Calculated properties

PBEsol run on Nb3AsP2 [Cm], (010) biaxial strain, ε = +1% finished: elastic strain energy = 2.686 meV/atom, average in-plane stress (tensile positive) = 2.741 GPa
HSE06@PBE run on Zn2As2O7 [C2/m] finished: theoretical minimum direct energy gap = 3.961 eV
PBE run on SnSi2CGe2 [Imm2], (010) biaxial strain, ε = -1.2% finished: distance from carbon to the furthest atom in its first coordination sphere = 1.890 Å, lattice strain Δd/d0 of the (010) planes = 0.564 %
PBE run on ScIn3O6 [R3] finished: cell volume per atom = 13.0 Å³ per atom
PBE+D3(BJ) run on Nb2MoReS8 [Pmm2] finished: distance from niobium to the furthest atom in its first coordination sphere = 2.451 Å
PBEsol run on SrTe2 [I4/mcm] finished: D_calc = 5.671 g/cm3, average nearest-neighbour interatomic distance = 2.998 Å, unit cell dimension a = 6.923 Å, c-axis lattice parameter = 8.378 Å, mean first-shell distance ⟨R⟩ for the Te site = 2.804 Å
PBE+U run on Sr5Cr2SbO10 [I4/mmm] finished: ΔEf = -2.66 eV per atom
PBEsol run on ordered Mg0.2Cd0.8Se [I-4m2], -1% [110] uniaxial strain finished: strain averaged over the two transverse directions = 0.424 %
PBEsol run on Y2Sc5GaN8 [P4/mmm], (001) biaxial strain, ε = +2% finished: frequency of the lowest Γ-point optical mode (negative values denote imaginary frequencies) = -172.7 cm⁻¹
r2SCAN run on Ag2Cu2PF [P4mm] finished: ΔEf = -0.32 eV per atom
PBE run on ordered Ga0.5Al0.5N [Cm], (010) biaxial strain, ε = -1% finished: electron band mass = 0.24 mₑ
PBEsol run on Fe3Co2Pt [P4/mmm] finished: cell volume per atom = 11.8 Å³ per atom
PBE run on fcc Pt finished: C44 = 66.54 GPa, Poisson's ratio (Voigt–Reuss–Hill average) = 0.395, longitudinal sound speed in the polycrystalline material = 3.975 km s⁻¹, polycrystalline transverse sound velocity = 1.653 km s⁻¹, Debye temperature (elastic) = 223.0 K [experiment: C44 = 76.5 GPa (fcc), Poisson's ratio = 0.38 (fcc, commercial purity), longitudinal speed of sound = 4.08 km/s (ultrasonic), transverse speed of sound = 1.72 km/s, Debye temperature = 240 K (fcc)]
PBE run on LaPt3B [P6/mmm] finished: cell volume per atom = 17.9 Å³ per atom
PET-MAD-S 1.6 (machine-learned potential) run on ordered Si0.5Ge2.5N4 [Pm] finished: cell volume per atom = 12.0 Å³ per atom
GLLB-SC run on In2PBr, 2D slab, strained +1.2% along both in-plane axes finished: theoretical minimum direct energy gap = 1.277 eV
revPBE run on Ge3Si5 [P3m1] finished: theoretical band-gap energy = 0.33 eV
LDA run on ordered NiGe0.5Si0.5 [Pmc2_1] finished: density of states within about 0.2 eV of the Fermi energy = 0.269 states/eV per atom
PBEsol run on NaTlO [P63mc], +1% biaxial strain in the (0001) plane, other dimensions held finished: average nearest-neighbour interatomic distance = 2.360 Å, minimum first-shell distance around Tl = 2.465 Å, distance from thallium to the furthest atom in its first coordination sphere = 2.465 Å
HSE06@PBE run on ordered In0.5Al0.5N [Pmc2_1], (001) biaxial strain, ε = +0.8% finished: theoretical minimum direct energy gap = 2.289 eV [experiment: In0.5Al0.5N (alloy, wurtzite, P63mc): optical gap = 2.56 eV (film, sputtered on sapphire, degenerate n-type 10^20-10^21 cm-3, Burstein-Moss shifted)]
PET-MAD-S 1.6 (machine-learned potential) run on Na3SI [Pm-3m] finished: ΔEf = -1.36 eV per atom
PBEsol run on ordered Ta0.5Nb0.5C [Cm], uniaxial ε_[001] = +1%, ε⊥ = 0 finished: average nearest-neighbour interatomic distance = 2.220 Å, minimum first-shell distance around C = 2.212 Å, distance from carbon to the furthest atom in its first coordination sphere = 2.253 Å
PET-OMAD-S (machine-learned potential) run on Al4Ta3C6 [R-3m] finished: C44 = 145.4 GPa
PBE run on C, 2D slab finished: frequency of the lowest Γ-point optical mode (negative values denote imaginary frequencies) = 870.5 cm⁻¹
LDA run on BaAl2HfO6 [P4/mmm] finished: orientationally averaged effective hole mass (harmonic average) = 2.103 mₑ
GFN1-xTB (tight binding) run on WMoSe4 [P-6m2] (remark: doubtful: it relaxed to a cell whose proportions differ from the given one's by over 8%) finished: cell volume per atom = 19.3 Å³ per atom
PET-MAD-S 1.6 (machine-learned potential) run on MgZn2O3 [P-3m1], external pressure of 3 GPa finished: cell volume per atom = 9.4 Å³ per atom
PBE0@PBE run on cubic AlSb, (001) biaxial strain, ε = -1.5% finished: theoretical minimum direct energy gap = 3.146 eV [experiment: unstrained AlSb (F-43m): smallest direct gap = 2.22 eV]
PBEsol run on tetragonal YC2 [I4/mmm] finished: frequency of the lowest Γ-point optical mode (negative values denote imaginary frequencies) = 339.7 cm⁻¹
MACE-MPA-0 (machine-learned potential) run on Nb2Co3Ag [R-3m] finished: cell volume per atom = 14.1 Å³ per atom
PBE run on B2 NbRu [Pm-3m] (remark: doubtful: the cell is unstable against strain in DFT) finished: C11 = 139.7 GPa, C12 = 284.6 GPa, C44 = 68.88 GPa
RPBE run on Ga2AlPAs2 [Imm2], ε_biax = +1% in the (001) plane, all other strains zero finished: electron band mass = 0.06 mₑ